According to PET-OMAD-S (machine-learned potential), AgAu (Pmma) has a shear modulus (VRH average) of 35.08 GPa, a Young's modulus E in the Hill approximation of 96.86 GPa, a ν (Hill average) of 0.381, a longitudinal sound velocity v_l (polycrystalline) of 3.475 km s⁻¹, a speed of sound (shear waves, polycrystal) of 1.526 km s⁻¹ and a Debye temperature from elastic constants of 200.3 K.

At the PET-OMAD-S (machine-learned potential) level, Cu2Ag2In (#8) (remark: doubtful: it relaxed to a cell whose proportions differ from the given one's by over 8%) shows a shear modulus (VRH average) of 19.79 GPa, a Young's modulus E in the Hill approximation of 56.07 GPa, a highest phonon frequency at q = 0 for the cell used in the calculation of 178.4 1/cm, an alloy formation enthalpy from the I4/m parent compounds Ag4In and Cu4In of 54.80 meV atom⁻¹, a ν (Hill average) of 0.416 and a longitudinal sound velocity v_l (polycrystalline) of 3.740 km s⁻¹.

At the MACE-MPA-0+D3(BJ) (machine-learned potential) level, In4Si3GeO14 (#1) shows a shear modulus (VRH average) of 57.07 GPa, a Young's modulus E in the Hill approximation of 149.5 GPa, a highest phonon frequency at q = 0 for the cell used in the calculation of 1110 1/cm, a ν (Hill average) of 0.309, a longitudinal sound velocity v_l (polycrystalline) of 6.349 km s⁻¹ and a speed of sound (shear waves, polycrystal) of 3.336 km s⁻¹.

According to PET-OMat-S+D3(BJ) (machine-learned potential), HfSnSe3S (#8) has a shear modulus (VRH average) of 20.87 GPa, a Young's modulus E in the Hill approximation of 52.46 GPa, a highest phonon frequency at q = 0 for the cell used in the calculation of 304.6 1/cm, an alloy formation enthalpy from the P3m1 parent compounds HfSnS4 and HfSnSe4 of 4.873 meV atom⁻¹ and a ν (Hill average) of 0.257.

According to PBEsol, CaHgO2 (#166) has a shear modulus (VRH average) of 17.54 GPa, a Young's modulus E in the Hill approximation of 48.83 GPa, an elastic stiffness c11 of 95.11 GPa, an elastic stiffness c12 of 38.64 GPa and an elastic stiffness c13 of 57.03 GPa.

At the LDA level, GeSiS4 (I-4) shows a shear modulus (VRH average) of 17.41 GPa, a Young's modulus E in the Hill approximation of 43.22 GPa, an elastic stiffness c11 of 53.18 GPa, an elastic stiffness c12 of -0.88 GPa and an elastic stiffness c13 of 31.53 GPa.

According to PBEsol, GaB2P3 (#156) has a shear modulus (VRH average) of 87.94 GPa, a Young's modulus E in the Hill approximation of 213.3 GPa, an elastic stiffness c11 of 232.5 GPa, an elastic stiffness c12 of 52.74 GPa, an elastic stiffness c13 of 60.17 GPa and an elastic stiffness c33 of 315.3 GPa.

According to PET-OMAD-S (machine-learned potential), Ta4GeC2P (#187) has a shear modulus (VRH average) of 117.7 GPa, a Young's modulus E in the Hill approximation of 298.8 GPa, an elastic stiffness c11 of 327.3 GPa, an elastic stiffness c12 of 128.2 GPa, an elastic stiffness c13 of 176.5 GPa and an elastic stiffness c33 of 337.3 GPa.

According to PBEsol, LiBeZrAu (#216) has a shear modulus (VRH average) of 47.87 GPa, a Young's modulus E in the Hill approximation of 126.7 GPa, an elastic stiffness c11 of 155.6 GPa, an elastic stiffness c12 of 101.8 GPa and an elastic stiffness c44 of 70.41 GPa.

At the PBEsol level, cubic BaSnO3 (#221) shows a shear modulus (VRH average) of 96.32 GPa, a Young's modulus E in the Hill approximation of 238.3 GPa, an elastic stiffness c11 of 284.0 GPa, an elastic stiffness c12 of 84.52 GPa and an elastic stiffness c44 of 94.11 GPa. In experiments on BaSnO3 (Pm-3m), the shear modulus is 99.9 GPa (ceramic, 298 K, 95% dense) and the Young's modulus is 244 GPa (ceramic, 298 K, 95% dense).

At the MACE-MPA-0 (machine-learned potential) level, Pd2In (Fd-3m) shows a shear modulus (VRH average) of 22.36 GPa, a Young's modulus E in the Hill approximation of 62.61 GPa, an elastic stiffness c11 of 124.1 GPa, an elastic stiffness c12 of 94.35 GPa, an elastic stiffness c44 of 29.40 GPa and a ν (Hill average) of 0.400.

According to PET-OMat-S (machine-learned potential), CoGaS (#31) has a shear modulus (VRH average) of 58.39 GPa, a Young's modulus E in the Hill approximation of 147.3 GPa, a ν (Hill average) of 0.261, a longitudinal sound velocity v_l (polycrystalline) of 5.448 km s⁻¹, a speed of sound (shear waves, polycrystal) of 3.097 km s⁻¹ and a Debye temperature from elastic constants of 419.2 K.

At the PBEsol level, Cd2Hg3Te5 (#160) shows a shear modulus (VRH average) of 14.02 GPa, a Young's modulus E in the Hill approximation of 37.83 GPa, an elastic stiffness c11 of 64.94 GPa, an elastic stiffness c12 of 32.56 GPa, an elastic stiffness c13 of 28.06 GPa and an elastic stiffness c33 of 68.15 GPa.

At the PET-OMat-S (machine-learned potential) level, V2AlC (#160) shows a shear modulus (VRH average) of 124.1 GPa, a Young's modulus E in the Hill approximation of 298.9 GPa, an elastic stiffness c11 of 335.8 GPa, an elastic stiffness c12 of 70.84 GPa, an elastic stiffness c13 of 100.2 GPa and an elastic stiffness c33 of 300.8 GPa. In the lab, V2AlC (P63/mmc) shows a shear modulus of 116 GPa (polycrystal, ultrasonic speeds of sound) and a Young's modulus of 277 GPa (polycrystal, ultrasonic speeds of sound).

At the PET-OMat-S (machine-learned potential) level, Ba2NiAuAs2 (P-6m2) shows a shear modulus (VRH average) of 25.28 GPa, a Young's modulus E in the Hill approximation of 66.15 GPa, an elastic stiffness c11 of 102.5 GPa, an elastic stiffness c12 of 54.69 GPa, an elastic stiffness c13 of 32.29 GPa and an elastic stiffness c33 of 83.41 GPa.

According to MACE-MPA-0 (machine-learned potential), PbCdSn2Se4 (P2/m) has a shear modulus (VRH average) of 18.77 GPa, a Young's modulus E in the Hill approximation of 49.83 GPa, a ν (Hill average) of 0.327, a longitudinal sound velocity v_l (polycrystalline) of 3.319 km s⁻¹, a speed of sound (shear waves, polycrystal) of 1.682 km s⁻¹ and a Debye temperature from elastic constants of 186.4 K.

At the MACE-MPA-0 (machine-learned potential) level, TiMo2Cr (#123) shows a shear modulus (VRH average) of 74.25 GPa, a Young's modulus E in the Hill approximation of 201.5 GPa, an elastic stiffness c11 of 372.4 GPa, an elastic stiffness c12 of 152.9 GPa, an elastic stiffness c13 of 166.5 GPa and an elastic stiffness c33 of 400.7 GPa.

According to EAM (force field), WMoAl10 (#149) has a shear modulus (VRH average) of 20.59 GPa, a Young's modulus E in the Hill approximation of 56.19 GPa, an elastic stiffness c11 of 106.7 GPa, an elastic stiffness c12 of 60.77 GPa, an elastic stiffness c13 of 45.20 GPa and an elastic stiffness c33 of 106.8 GPa.

At the MACE-MPA-0 (machine-learned potential) level, LaW2Al4 (#139) shows a shear modulus (VRH average) of 74.01 GPa, a Young's modulus E in the Hill approximation of 190.1 GPa, an elastic stiffness c11 of 218.9 GPa, an elastic stiffness c12 of 99.94 GPa, an elastic stiffness c13 of 89.13 GPa and an elastic stiffness c33 of 350.6 GPa.

At the Stillinger-Weber (force field) level, Cd4Zn2SeS3Te2 (#5) shows a shear modulus (VRH average) of 30.95 GPa, a Young's modulus E in the Hill approximation of 79.53 GPa, a highest phonon frequency at q = 0 for the cell used in the calculation of 417.6 1/cm, an alloy formation enthalpy from the Imm2 parent compounds Cd2ZnS2Te and Cd2ZnSe2Te of -0.633 meV atom⁻¹, a ν (Hill average) of 0.285 and a longitudinal sound velocity v_l (polycrystalline) of 4.402 km s⁻¹.

According to MACE-MPA-0 (machine-learned potential), Na2In2TeSe3 (#5) has a shear modulus (VRH average) of 7.12 GPa, a Young's modulus E in the Hill approximation of 19.46 GPa, a ν (Hill average) of 0.367, a longitudinal sound velocity v_l (polycrystalline) of 2.900 km s⁻¹, a speed of sound (shear waves, polycrystal) of 1.328 km s⁻¹ and a Debye temperature from elastic constants of 139.0 K.

At the SevenNet-l3i5 (machine-learned potential) level, KRb3BrCl3F4 (#38) shows a shear modulus (VRH average) of 6.04 GPa, a Young's modulus E in the Hill approximation of 16.07 GPa, a highest phonon frequency at q = 0 for the cell used in the calculation of 412.6 1/cm, an alloy formation enthalpy from the Amm2 parent compounds KRb3Cl4F4 and KRb3Br4F4 of -2.226 meV atom⁻¹, a ν (Hill average) of 0.331 and a longitudinal sound velocity v_l (polycrystalline) of 2.868 km s⁻¹.

According to SevenNet-0 (machine-learned potential), PbCrF6 (#148) (remark: doubtful: it relaxed to a cell whose proportions differ from the given one's by over 8%) has a shear modulus (VRH average) of 11.39 GPa, a Young's modulus E in the Hill approximation of 22.89 GPa, an elastic stiffness c11 of 21.29 GPa, an elastic stiffness c12 of -8.50 GPa, an elastic stiffness c13 of 6.88 GPa and an elastic stiffness c33 of 28.12 GPa.

According to rVV10, YFClI (R3m) has a shear modulus (VRH average) of 15.78 GPa, a Young's modulus E in the Hill approximation of 40.98 GPa, an elastic stiffness c11 of 98.37 GPa, an elastic stiffness c12 of 46.48 GPa and an elastic stiffness c13 of 11.12 GPa.